Calculated properties

1. HfSnO4 (Cmmm), (100) surface: band alignment (HSE06, as a correction to r2SCAN) barrier for electrons from InP by HSE06 -0.32 eV, barrier for holes from InP by HSE06 3.08 eV, limiting barrier from InP by HSE06 at the most stable face -0.32 eV
2. trigonal Cu12NO16P3 (P3m1, trigonal): r2SCANh formation energy -1.00 eV per atom
3. cubic intermetallic Dy4CrGa12 (Im-3m, cubic), (111) slab: RPBE adsorption energy of N by RPBE -0.96 eV
4. orthorhombic MnCoAs (manganese cobalt arsenide) (Pnma, orthorhombic), (100) slab: r²SCAN surface energy 1.14 J/m²
5. monoclinic Bi2O10Te2W (C2/c, monoclinic), (100) slab: r²SCAN adsorption energy of whole H2 in r2SCAN -0.06 eV
6. orthorhombic F2O2W (Pmc2_1, orthorhombic): DD-RSH-CAM with spin-orbit coupling theoretical excess of the least direct gap over the band gap by DD-RSH-CAM 1.18 eV
7. trigonal MgFe2O6 (magnesium iron oxide) (P-31m, trigonal): r²SCAN formation energy -1.62 eV per atom
8. orthorhombic Ca3SnTe4 (calcium tin telluride) (Cmmm, orthorhombic): r2SCAN+rVV10 static permittivity that screens a point charge 21.3
9. CaCu5-type Fe5Y (P6/mmm, hexagonal): r²SCAN shear modulus 60 GPa, Young's modulus 155 GPa
10. X2-Lu2SiO5 (C2/c): HSE formation energy -3.47 eV per atom
11. cubic K4SrU3O12 (potassium strontium uranium oxide) (Im-3m, cubic), Lu substituting for Sr: the study of a defect in HSE06 (with r2SCAN's lattice and size correction) defect's donor level by HSE06, below the conduction-band bottom 1.32 eV, defect's deepest level by HSE06, from the nearer band edge 1.32 eV
12. orthorhombic Y3PtO (yttrium platinum oxide) (Cmcm, orthorhombic), (010) slab: r2SCAN+rVV10 work function 3.33 eV
13. tetragonal Zr8N5 (zirconium nitride) (P-4m2, tetragonal): r²SCAN bulk modulus 193 GPa
14. zinc-blende NPt: r²SCAN density 13.05 g/cm³, cohesive energy 4.08 eV/atom, states at Fermi level 0.686 per eV per atom
15. orthorhombic intermetallic Fe7Ni5 (Cmmm, orthorhombic), H in an interstitial position: r²SCAN binding energy of one added H atom -0.18 eV, volume that one added H atom takes up 2.2 Å³, change of the cell's net moment with one H atom added -0.34 μB, net moment lost on adding one H atom 0.34 μB
16. trigonal ordered CdTe0.8Se0.2 (P3m1, trigonal), Be in an interstitial position: r2SCAN+rVV10 (remark: with one Cd atom pushed out of its site) volume that one added Be atom takes up -0.1 Å³
17. CsAg (R-3m): r²SCAN volume 53.1 Å³ per atom
18. monoclinic ScTi4N6 (scandium titanium nitride) (C2/m, monoclinic): r²SCAN formation energy -1.78 eV per atom
19. trigonal Mg4Nb2O9 (magnesium niobium oxide) (P-3c1, trigonal): r²SCAN magnetic moment 0.00 μB per atom
20. Sr2MgWO6 (P21/c), (10-1) surface: r²SCAN surface energy 1.34 J/m²
21. tetragonal ordered Mg0.5Cd0.5SiAs2 (I-4, tetragonal), Cl in an interstitial position: the study of a defect in DD-RSH-CAM (with r2SCAN's lattice and size correction) defect's donor level by DD-RSH-CAM, below the conduction-band bottom 0.70 eV, defect's acceptor level by DD-RSH-CAM, above the valence-band top 1.29 eV, defect's deepest level by DD-RSH-CAM, from the nearer band edge 0.70 eV
22. orthorhombic CoO3Te (Pnma, orthorhombic): r2SCAN+U shear modulus 54 GPa, Young's modulus 137 GPa
23. orthorhombic GePd: LDA volume 15.4 Å³ per atom; vs observed: volume = 15.75 Å³/atom (diffraction)
24. tetragonal intermetallic ZrNi2Rh (P4/mmm, tetragonal), (111) slab: RPBE (remark: on (111), O next to Zr, H to Ni and Rh) energy of H2O's fragments side by side in RPBE -1.45 eV
25. orthorhombic K2Nb3Se6 (potassium niobium selenide) (Amm2, orthorhombic): r²SCAN formation energy -1.21 eV per atom
26. AgCuCdSiTe4 (I-4), Cr on Si's site: r2SCAN+rVV10, against HSE06's band edges defect's acceptor level, above the valence-band top 0.77 eV, defect's deepest level, from the nearer band edge 0.40 eV
27. HfMn6Ga2Sn4 (P6/mmm): r²SCAN bulk modulus 82 GPa
28. cubic Cd6SiTe8 (F-43m, cubic), (111) slab: r2SCAN+rVV10 (remark: may be polar) surface energy 0.34 J/m²
29. gamma-GeSe4Sr2, start: r²SCAN: G0W0 from r2SCAN least direct gap by G0W0 from r2SCAN 3.39 eV, excess of the least direct gap over the band gap by G0W0 from r2SCAN 0.00 eV; vs observed: band gap = 2.0 eV (optical)
30. MoGa31Sb24As8 (Cm): r2SCAN+rVV10 (remark: the magnetic order is undecided) largest atomic moment 1.79 μB, magnetisation 0.00 T, lead of parallel spins over the best other order -1 meV per magnetic atom
31. monoclinic Cu16Cd7GaO32 (copper cadmium gallium oxide) (C2, monoclinic), spin-unpolarized: r2SCAN+U volume 10.5 Å³ per atom
32. Sr2Pt7Al12 (P-6): RPBE adsorption energy of C by RPBE 3.273 eV, adsorption energy of C less that of CH3 by RPBE 2.90 eV